DFT results

Within MACE-MPA-0+D3(BJ) (machine-learned potential), LaBiOSe2 [P4/nmm, no. 129] is found to have an average volume per atom of 24 A^3/atom.
A neutral iridium vacancy (site 2 of 2) in WRuIr2O8 [Pmmm, no. 47] (24-atom cell) was studied in PBE, where its density of states N(E) averaged over approximately E_F ± 0.4 eV equals 0.551 states/eV per atom.
Within PBE, YAl5N6 [C2/m, no. 12] is found to have an average volume per atom of 10 A^3/atom.
Within PBE, the (11-20) ordered Ga0.5Al0.5P surface [R3m, no. 160] (7.8 Å film) is found to have a γ_surf of 0.8 J m⁻².
Within rVV10, WMo2VS6O2 [Cm, no. 8] (remark: doubtful: it includes the strain energy of another functional's geometry) is found to have a formation energy from the elements of -1.2 eV/atom.
Within PBE+D3(BJ), a freestanding sheet of ScVAs2Br2 [Pm, no. 6] (2 layers) (remark: doubtful) is found to have a conduction band minimum below the vacuum level of 5.0 eV.
Within GFN1-xTB (tight binding), Ga4AlIn3P8 [Pm, no. 6] is found to have an average volume per atom of 23 A^3/atom.
A freestanding sheet of Ga2Se2Te [R-3m, no. 166] (3 layers) was studied in optB88-vdW, where its density of states N(E) averaged over approximately E_F ± 0.2 eV equals 0.284 states/eV per atom.
Neutral antisite antimony on the arsenic sublattice in ordered InSb0.75As0.25 [P-43m, no. 215] (32-atom cell) was studied in SCAN, where its calculated HOMO-LUMO energy gap ΔE_HL equals 0.000 eV.
Within PET-OMat-S (machine-learned potential), a neutral Li interstitial in Sn2Si4C5Ge [Pm] (24-atom cell, from the pure elements) is found to have a formation enthalpy of -0.4 eV.
Within PBEsol, P substituting for Se in a sheet of Al2TeSe (1 in 9) (remark: doubtful) is found to have a conduction band minimum below the vacuum level of 5.1 eV.
Within LDA, ordered GeS1.5Se0.5 [R-3m, no. 166] (remark: doubtful: differences from other cells or methods may come from unequal k-meshes, smearings or other settings) is found to have a C44 of 24.80 GPa.
ordered W0.75Mo0.25S2 [P-6m2, no. 187] was studied in optB88-vdW, where its calculated maximum gap around the Fermi energy equals 0.881 eV and its calculated HOMO-LUMO energy gap ΔE_HL equals 0.881 eV. In experiments on W0.75Mo0.25S2 (alloy, P63/mmc), the optical gap is 1.9 eV (1 layer, reflectance contrast at room temperature).
the (100) In2AlNSb2 surface [I-4m2, no. 119] (6.2 Å film) was studied in PBEsol, where its density of states N(E) averaged over approximately E_F ± 0.2 eV equals 0.231 states/eV per atom.
Within SevenNet-l3i5 (machine-learned potential), neutral oxygen in an interstitial position in ordered Al0.75Ga0.25N [Pm-3m, no. 221] (32-atom cell, from the pure elements) is found to have a formation enthalpy of 1.2 eV.
Within AM05, the (100) HfZrN surface [Cmmm, no. 65] (15.0 Å film) (remark: doubtful: it includes the strain energy of another functional's geometry) is found to have a γ_surf of 2.4 J m⁻².
Within PET-OMAD-S+D3(BJ) (machine-learned potential), a freestanding sheet of ordered SnS1.25Se0.75 [Pm, no. 6] (1 layer) is found to have an energy of cleavage of 0.5 J m⁻².
Within PBE, ordered LiI0.75Cl0.25 [Pm-3m, no. 221] is found to have an average volume per atom of 25 A^3/atom.
Within SevenNet-l3i5 (machine-learned potential), GeSi9 [I-4m2] is found to have a C44 of 54.46 GPa, a Poisson's ratio (Voigt–Reuss–Hill average) of 0.279 and a Vickers hardness predicted by an empirical model of 7.005 GPa.
CsRbPtCl6 [F-43m, no. 216] was studied in PBEsol, where its formation energy from the elements equals -1.3 eV/atom.
Within rSCAN, the (010) surface of CaHgF4 [Cmmm] (11.1 Å film) is found to have a conduction band minimum below the vacuum level of 5.1 eV.
A neutral N interstitial in LiZnN [F-43m] (48-atom cell, from the pure elements) was studied in MACE-MPA-0 (machine-learned potential), where its formation enthalpy equals 2.4 eV.
Within PBEsol, neutral antisite selenium on the molybdenum sublattice in TaMoSe4 [P-6m2, no. 187] (24-atom cell) is found to have a density of states N(E) averaged over approximately E_F ± 0.4 eV of 0.536 states/eV per atom.
The (010) surface of KCdCl3 [Pnma] (4.1 Å film) was studied in PBE, where its γ_surf equals 0.1 J m⁻².
Sc2MnSe4 [I41/amd] was studied in LDA, where its largest local spin magnetic moment μ_spin equals 4.321 μ_B. In the lab, Sc2MnSe4 (Fd-3m) shows an ordered moment of 3.57 μB (for Mn, 1.25 K, neutron powder diffraction).
Within PBEsol, LiAl [R-3m, no. 166] (under +2% of biaxial strain in the (111) plane) is found to have a lattice parameter a of 4.558 Å and a unit-cell parameter c of 10.88 Å.
Within HSE06, the (100) surface of SiSn [Pmma] (4.1 Å film, hydrogen-capped) is found to have a calculated min. direct gap of 2.650 eV.
galena (PbS) [Fm-3m, no. 225] was studied in LDA, where its calculated band gap equals 0.4 eV. When it is measured, the band gap is 0.4 eV (bulk).
AlB2N2P [Imm2, no. 44] was studied in MACE-MPA-0 (machine-learned potential), where its formation energy from the elements equals -0.5 eV/atom.
Within PBEsol, the (001) ZrOSe surface [P213, no. 198] (11.6 Å film) is found to have a mean nearest-neighbour (NN) spacing of 2.218 Å, a slab thickness d between the centres of the outermost atoms of 9.909 Å and a closest atom–atom distance of 1.899 Å.
the (110) ScTaGe4 surface [F222, no. 22] (8.8 Å film) was studied in r2SCAN, where its density of states N(E) averaged over approximately E_F ± 0.2 eV equals 0.505 states/eV per atom.
Within PBE, Ge2N2O [Cm, no. 8] is found to have a lattice parameter a of 5.850 Å, a b lattice parameter of 9.460 Å and a unit-cell parameter c of 5.193 Å.